Calculations on Na2Ni2F7 (space group Imma) with r2SCAN yield a magnetic moment of 0.1 μB per atom.

Calculations on KMgSb (space group P4/nmm) ((110)-plane biaxial strain: -4.5%) with PBEsol yield a hole mass (harmonic mean over directions) of 0.523 m_e.

Calculations on RhCo (space group P-6m2) ((0001)-plane biaxial strain: -2%) with PBE yield a strain normal to the (0001) plane of 1.202 %.

Calculations on copper (Cu) with LDA yield a volume of 11 Å³ per atom. As measured, Cu (Fm-3m) has a volume of 11.83 Å³/atom (diffraction).

With LDA, we obtain for SnGeSe2 (space group Pmc21) (-2% uniaxial strain along [100]) a hole mass (harmonic mean over directions) of 0.317 m_e.

Calculations on NaLiO2 (space group P3m1) with SevenNet-l3i5 (machine-learned potential) (remark: without LO-TO splitting) yield a highest zone-center phonon of 866 cm⁻¹.

Calculations on TiGe (space group F-43m) with HSE03 yield a calculated band gap of 0.5 eV.

With PET-OMAD-S (machine-learned potential), we obtain for GeSi2O6 (space group C2) a volume of 13 Å³ per atom.

With r2SCAN, we obtain for NbMo3N4 (space group P-6m2) (P-6m2 ordered phase, 6% dissimilar pairs) a volume of 10 Å³ per atom.

With PET-MAD-S 1.6 (machine-learned potential), we obtain for PdAu3Sn2 (space group C2/m) ((001)-plane biaxial strain: +0.75%) a volume of 21 Å³ per atom.

With PBE, we obtain for ordered Sc0.25In0.375Al0.375N (space group Cmm2) an electron effective mass of 0.25 electron masses.

With LAK, we obtain for K4AgAuBi2 (space group C2/m) (-0.5% biaxial strain in the (100) plane) a hole mass (harmonic mean over directions) of 1.270 m_e.

Calculations on Mn2Fe3CoNi4 (space group P4mm) with PBE yield a density of 8.539 g/cm³, a mean distance to the nearest neighbour of 2.477 Å, a lattice constant a of 2.494 Å, a lattice constant c of 17.85 Å and a mean distance from the Co site to its 12 nearest neighbours of 2.472 Å.

Calculations on RuMnS4 (space group Cmmm) with LDA (remark: not the ground state) yield a magnetic moment of 0.2 μB per atom.

Calculations on lead titanium oxide (PbTiO3) (space group Amm2) with PBE yield a formation energy of -2.3 eV per atom. In the lab, PbTiO3 (macedonite, P4mm) shows a formation enthalpy of -1198.7 kJ/mol, or -2.4847 eV/atom (298.15 K).

Calculations on ordered ZnTe0.75S0.25 (space group P-43m) ((001)-plane biaxial strain: -0.8%) with PBEsol yield a lowest optical phonon at the zone centre (negative if imaginary) of 51.21 cm⁻¹.

Calculations on Ga2NP (space group P3m1) (on the lattice of Al2NP) with PBE+D3(BJ) yield a density of states within about 0.2 eV of the Fermi level of 0.076 states/eV per atom.

With RPBE, we obtain for ordered Mg0.5Zn0.5SnTe2 (space group Pm) (at a pressure of 3 GPa) a calculated smallest direct gap of 0.879 eV.

Calculations on β-quartz silicon dioxide with r2SCAN (remark: doubtful: it includes the strain energy of another functional's geometry) yield an energy relative to the Cc structure of 1.19 meV/atom.

Calculations on a sheet of ordered In0.5Ga0.5S0.5Se0.5 with PBE (remark: doubtful) yield an ionization energy of 6.0 eV.

With PBE, we obtain for LaYAl2O6 (space group R32) a formation energy of -3.3 eV per atom.

With PBE+D3(BJ), we obtain for WTi3S3Se5 (space group Pm) a density of states within about 0.4 eV of the Fermi level of 0.515 states/eV per atom.

With PBE, we obtain for Fe3GeS4O (space group P-6m2) ((0001)-plane biaxial strain: -1.2%) a magnetic moment of 1.1 μB per atom.

With GW (G0W0@PBE), we obtain for SnSiO4 (space group Cmmm) (+4.5% shear strain between [001] and [010]) a calculated smallest direct gap of 4.286 eV.